Q: What does GW (G0W0@LDA) give for 1T-tin disulfide (biaxial ε∥ = -0.5%, (0001) plane)?
A: The calculated smallest direct gap is 2.666 eV.
Measurements on unstrained SnS2 (CdI2 type (C6), P-3m1) find a smallest direct gap of 2.88 eV (direct transition, optical absorption).

Q: What does DFT-PBEsol give for CsCl-type LaMg?
A: The density of states within about 0.2 eV of the Fermi level is 0.989 states/eV per atom, the mean Fermi velocity is 3.722 10⁵ m/s, the Drude plasma energy (mean over directions) is 3.825 eV and the resistivity times mean free path, ρλ (mean over directions) is 14.32 10⁻¹⁶ Ω m².

Task: estimate the GW (G0W0@PBE) result for lithium cyanamide (I4/mmm).
Answer: calculated smallest direct gap 5.837 eV

Q: What does SCC-DFTB (tight binding) give for silver (biaxial ε∥ = -1.5%, (001) plane)?
A: The volume is 19.2 Å³/atom.
Experimentally, unstrained Ag (Fm-3m) has a volume of 17.05 Å³/atom (293 K, diffraction).

Task: estimate the DFT-PBEsol result for rock salt tantalum carbide (Fm-3m) (at 10 gigapascals).
Answer: density of states within about 0.2 eV of the Fermi level 0.302 states/eV per atom, mean Fermi velocity 9.839 10⁵ m/s, Drude plasma energy (mean over directions) 8.445 eV and resistivity times mean free path, ρλ (mean over directions) 6.837 10⁻¹⁶ Ω m²
Experiment gives TaC (Fm-3m) at ambient pressure a plasma energy of 7.9 eV (fit to optical phase data).

Q: What does PET-OMAD-S (machine-learned potential) give for AgSe2Tl (I-42d)?
A: The lowest optical phonon at the zone centre (negative if imaginary) is 32.53 cm⁻¹.

Task: estimate the DFT (LDA) result for Hg2Te3Zn (P3m1).
Answer: volume 31.0 Å³/atom

Q: What does DFT-PBEsol give for CuAlTe2 (R-3m)?
A: The bulk modulus is 48 GPa.

Q: What does WC give for AlCNb2 MAX phase (remark: doubtful: it includes the strain energy of another functional's geometry)?
A: The energy of formation is -0.60 eV/atom.

Task: estimate the DFT-r2SCAN result for MgTe2Zn (R3m).
Answer: calculated smallest direct gap 1.924 eV

Q: What does MACE-MPA-0+D3(BJ) (machine-learned potential) give for fluorite titanium dioxide?
A: The energy relative to the anatase structure is 216.9 meV/atom.

Q: What does DFT-PBEsol give for HfN4Ti3 (P4/mmm)?
A: The resistivity from phonons at 300 K (in the basal plane) is 19.73 μΩ cm, the resistivity from phonons at 300 K (along c) is 23.85 μΩ cm, the electron-phonon coupling constant λ is 0.821 and the electrons' mean free path at 300 K is 3.427 nm.

Q: What does DFT-PBE give for rock salt lithium bromide (Fm-3m)?
A: The Poisson's ratio (Hill average) is 0.241, the longitudinal speed of sound in a polycrystal is 3.703 km/s, the transverse speed of sound in a polycrystal is 2.163 km/s and the elastic Debye temperature is 259.2 K.
Experiment gives it a Poisson's ratio of 0.253 (rock salt, 295 K, Hill average of single-crystal elastic constants, ultrasonic pulse), a longitudinal speed of sound of 3.62 km/s (at 298 K), a transverse speed of sound of 2.072 km/s (NaCl structure, polycrystal, derived from elastic constants and density, VRH average) and a Debye temperature of 274 K (NaCl structure, from elastic constants, near 0 K).

Q: What does GW (G0W0@LDA) give for rock-salt MgS (Fm-3m)?
A: The calculated smallest direct gap is 5.248 eV.

Q: What does DFT (LDA) give for B2 RhAl (Pm-3m) (-0.5% uniaxial strain along [111])?
A: The volume is 12.8 Å³/atom.

Q: What does PET-OMAD-S (machine-learned potential) give for AlCu (R-3m) (remark: without LO-TO splitting)?
A: The top optical phonon is 296 cm-1.

Task: estimate the MS2 result for NiP4Si3 (I-42m).
Answer: calculated band gap 0.58 eV

Task: estimate the DFT-PBEsol result for C3HfNbTa (I4mm).
Answer: bulk modulus 307 GPa

Q: What does PET-OMAD-S (machine-learned potential) give for half-Heusler hafnium nickel tin (biaxial ε∥ = +2.4%, (001) plane)?
A: The mean lattice thermal conductivity at 300 K is 12.32 W/(m K), the lattice thermal conductivity across the c axis at 300 K is 11.48 W/(m K), the lattice thermal conductivity along the c axis at 300 K is 14.00 W/(m K) and the mean lattice thermal conductivity at 300 K with a single isotope of each element is 12.61 W/(m K).
Experiment gives unstrained HfNiSn (MgAgAs type, F-43m) a thermal conductivity of 7 W/(m K) (298 K, approximate value). Experiment gives unstrained HfNiSn (half-Heusler, F-43m) a thermal conductivity of 6.7 W/(m K) (298 K).

Q: What does DFT-PBE give for B3 beryllium telluride?
A: The mean electron mass is 0.28 m_e.

Q: What does GFN1-xTB (tight binding) give for zinc blende boron phosphide (F-43m) (uniaxial [111] strain of +2.4%)?
A: The calculated smallest direct gap is 2.652 eV.
When BP (F-43m) is measured, the smallest direct gap is 4.25 eV (film, photo- and electroreflectance).

Q: What does optB88-vdW give for Y2InN3 (P-3m1)?
A: The shear modulus (Hill average) is 87.62 GPa, the Young's modulus (Hill average) is 221.5 GPa, the elastic constant C11 is 303.8 GPa, the elastic constant C12 is 93.91 GPa and the elastic constant C13 is 79.67 GPa.

Task: estimate the DFT-PBEsol result for BInPSb (P3m1).
Answer: shear modulus (Hill average) 47.45 GPa, Young's modulus (Hill average) 118.2 GPa, elastic constant C11 145.2 GPa, elastic constant C12 42.82 GPa and elastic constant C13 29.87 GPa

Q: What does AM05 give for cubic ReO3 (Pm-3m) (-1% biaxial strain in the (111) plane) (remark: doubtful)?
A: The density of states within about 0.2 eV of the Fermi level is 0.211 states/eV per atom.

Task: estimate the PET-OMAD-S (machine-learned potential) result for B6Mo2V (R-3m).
Answer: volume 8.3 Å³/atom

Q: What does DFT-r2SCAN give for GeTi (P63/mmc)?
A: The density of states within about 0.2 eV of the Fermi level is 0.271 states/eV per atom, the Drude plasma energy (mean over directions) is 1.864 eV, the Drude plasma energy (in the basal plane) is 1.401 eV, the Drude plasma energy (along c) is 2.548 eV, the resistivity times mean free path, ρλ (mean over directions) is 54.52 10⁻¹⁶ Ω m² and the resistivity times mean free path, ρλ (in the basal plane) is 83.60 10⁻¹⁶ Ω m².

Task: estimate the PET-OMat-S (machine-learned potential) result for AgInNi2 (Fm-3m) (remark: without LO-TO splitting).
Answer: top optical phonon 203 cm-1

Q: What does DFT-PBEsol give for stumpflite (PtSb)?
A: The elastic Debye temperature is 203.9 K.

Q: What does DFT-PBEsol give for HfN4Ti2Zr (P4mm)?
A: The volume is 10.6 Å³/atom.

Task: estimate the WC result for Cu2TaTi (Fm-3m).
Answer: density of states within about 0.2 eV of the Fermi level 1.145 states/eV per atom and mean Fermi velocity 2.082 10⁵ m/s

Q: What does vdW-DF give for rock-salt CaTe (Fm-3m)?
A: The calculated band gap is 1.98 eV.
Measurements on it find an optical gap of 4.1 eV.

Q: What does r²SCAN+SOC give for AgAuSn (R3m) (lattice parameters set to AgInSn values)?
A: The calculated band gap is 0.00 eV.